DFT results

Y4Al2N (I4/mmm) / GGA-PBEsol / average volume per atom: 23.6 A^3/atom
Mn4Fe3Al (R-3m) / r²SCAN / average volume per atom: 12.7 A^3/atom
C15 NbCo2 (Fd-3m) / r²SCAN / average volume per atom: 13.0 A^3/atom; vs lab value: volume = 12.95 Å³/atom (diffraction)
BaMoSiO6 (Fddd) / HSE06 / average volume per atom: 15.3 A^3/atom
InGa7Sb8 (F-43m) / r²SCAN / average volume per atom: 29.6 A^3/atom
YGa24Al7N32 (P1) / r2SCANh / average volume per atom: 11.2 A^3/atom
WRh5 (Cmmm) / revTPSS / average volume per atom: 13.8 A^3/atom
monoclinic CeTaO4 (P21/c) / r²SCAN / average volume per atom: 13.4 A^3/atom; vs lab value: volume = 13.36 Å³/atom (diffraction)